First-principles data

formula & space group & system & theory & result & measured \\
\hline
LaBiAl$_{2}$O$_{6}$ & No. 132 & biaxial ε$_{∥}$ = -1%, (001) plane & r2SCAN & lattice constant a 5.269 Å; lattice constant c 7.688 Å; density 7.747 g/cm³; mean distance to the nearest neighbour 2.012 Å; shortest distance from Bi to its first shell of neighbours 2.486 Å; longest distance from Bi to its first shell of neighbours 2.881 Å & - \\
ordered InP$_{0.5}$As$_{0.5}$ & No. 115 & +4.5% [001] uniaxial strain & PBEsol & lattice constant a 4.169 Å; lattice constant c 6.249 Å; density 5.129 g/cm³; mean distance to the nearest neighbour 2.590 Å; shortest distance from As to its first shell of neighbours 2.636 Å; longest distance from As to its first shell of neighbours 2.636 Å & - \\
TiVO$_{4}$ & No. 30 & biaxial ε$_{∥}$ = -1.2%, (100) plane & PBEsol & lattice constant a 4.907 Å; lattice constant b 4.424 Å; lattice constant c 5.374 Å; density 4.635 g/cm³; mean distance to the nearest neighbour 1.857 Å; shortest distance from V to its first shell of neighbours 1.850 Å & - \\
hexagonal WNbTe4 & P-6m2 & 4 GPa & rev-vdW-DF2 & lattice constant a 3.536 Å; lattice constant c 13.33 Å; density 9.055 g/cm³; mean distance to the nearest neighbour 2.746 Å; mean distance from the Nb site to its 6 nearest neighbours 2.766 Å & - \\
PtCdInZn & No. 99 & - & PBEsol & lattice constant a 3.549 Å; lattice constant c 5.608 Å; density 11.46 g/cm³; mean distance to the nearest neighbour 2.778 Å & - \\
Ni3PbTeO8 & Fdd2 & - & PBE+U & lattice constant a 5.182 Å; lattice constant b 10.05 Å; lattice constant c 27.07 Å & - \\
Mg2In2O5 & P63/mmc & +2% biaxial strain in the (11-20) plane & r2SCAN & lattice constant a 3.483 Å; lattice constant c 23.10 Å; density 5.002 g/cm³; mean distance to the nearest neighbour 2.029 Å; shortest distance from In to its first shell of neighbours 1.988 Å; longest distance from In to its first shell of neighbours 2.301 Å & - \\
Ca$_{4}$NSbBr$_{2}$ & No. 119 & - & PBEsol & lattice constant a 5.803 Å; lattice constant c 12.33 Å; density 3.648 g/cm³; mean distance to the nearest neighbour 2.692 Å; shortest distance from Br to its first shell of neighbours 2.902 Å; longest distance from Br to its first shell of neighbours 3.156 Å & - \\
AuIn & No. 123 & +3% [001] uniaxial strain & PBE & lattice constant a 3.746 Å; lattice constant c 3.068 Å; density 12.02 g/cm³; mean distance to the nearest neighbour 3.061 Å; shortest distance from In to its first shell of neighbours 3.061 Å; longest distance from In to its first shell of neighbours 3.068 Å & - \\
KAg$_{2}$CoO$_{3}$ & No. 62 & - & PBE+U & lattice constant a 9.253 Å; lattice constant b 7.744 Å; lattice constant c 7.261 Å & - \\
ordered SnS$_{1.5}$Se$_{0.5}$ & - & ultrathin sheet & LDA & lattice constant a 3.659 Å; lattice constant b 6.332 Å; mean distance to the nearest neighbour 2.577 Å; height between the outermost atoms 3.083 Å & - \\
herzenbergite (stannous sulfide) & - & - & rev-vdW-DF2 & lattice constant a 11.39 Å; lattice constant b 4.041 Å; lattice constant c 4.313 Å; density 5.043 g/cm³; mean distance to the nearest neighbour 2.655 Å & a = 11.19, b = 3.98, c = 4.33 Å (295 K, synchrotron powder XRD, on the paper's own axes), density 5.08 g/cm³ (orthorhombic) \\
HgZn$_{3}$Se$_{2}$Te$_{2}$ & No. 156 & biaxial ε$_{∥}$ = +3%, (0001) plane & PBE & lattice constant a 4.410 Å; lattice constant c 13.96 Å; density 5.721 g/cm³; mean distance to the nearest neighbour 2.619 Å; shortest distance from Te to its first shell of neighbours 2.675 Å; longest distance from Te to its first shell of neighbours 2.820 Å & - \\
LiBeP & P4/nmm & +1% biaxial strain in the (001) plane & PBE & lattice constant a 3.641 Å; lattice constant c 5.969 Å; density 1.969 g/cm³; mean distance to the nearest neighbour 2.349 Å; shortest distance from P to its first shell of neighbours 2.237 Å; longest distance from P to its first shell of neighbours 2.237 Å & unstrained LiBeP (anti-PbFCl type, P4/nmm): density 1.98 g/cm³; unstrained LiBeP (P4/nmm): a = 3.617, c = 6.032 Å \\
Sr2GdAs2P4 & P21/c & - & PBE+U & lattice constant a 6.152 Å; lattice constant b 11.87 Å; lattice constant c 7.613 Å; β of the conventional cell 127.8 ° & - \\
LaCo$_{3}$B$_{4}$O$_{12}$ & No. 155 & - & PBEsol & lattice constant a 9.343 Å; lattice constant c 7.323 Å; density 4.958 g/cm³; mean distance to the nearest neighbour 1.500 Å; shortest distance from B to its first shell of neighbours 1.361 Å; longest distance from B to its first shell of neighbours 1.405 Å & - \\